Calculations on Ba₃SrAu₂O (barium strontium gold oxide) (space group C2/m, #12) (-1% [010] uniaxial strain) with r2SCAN yield a lattice constant a of 7.320 Å, a lattice constant b of 16.73 Å, a lattice constant c of 4.995 Å, a density of 6.752 g/cm³, a mean distance to the nearest neighbour of 2.865 Å and a shortest distance from Sr to its first shell of neighbours of 2.498 Å.

Experimentally, C14H24Si2 (C2/m) has a = 14.083, b = 10.649, c = 5.723 Å (single crystal, 173 K, single-crystal X-ray diffraction, on the paper's own axes). With HSE06+D3, we obtain for C₁₄H₂₄Si₂ (space group C2/m, #12) a lattice constant a of 13.91 Å, a lattice constant b of 10.52 Å, a density of 1.057 g/cm³, a mean distance to the nearest neighbour of 1.133 Å, a β of the conventional cell of 107.1 ° and a shortest distance from C to its first shell of neighbours of 1.083 Å.

Calculations on ZnCdSn₂O₆ (zinc cadmium tin oxide) (space group R3, #146) with r2SCAN yield a lattice constant a of 5.413 Å, a lattice constant c of 14.11 Å, a density of 7.112 g/cm³ and a mean distance to the nearest neighbour of 2.062 Å.

Calculations on CaCoNiSi₂ (calcium cobalt nickel silicide) (space group I4̄m2, #119) with r2SCAN yield a lattice constant a of 3.887 Å, a lattice constant c of 9.856 Å, a density of 4.769 g/cm³ and a mean distance to the nearest neighbour of 2.427 Å.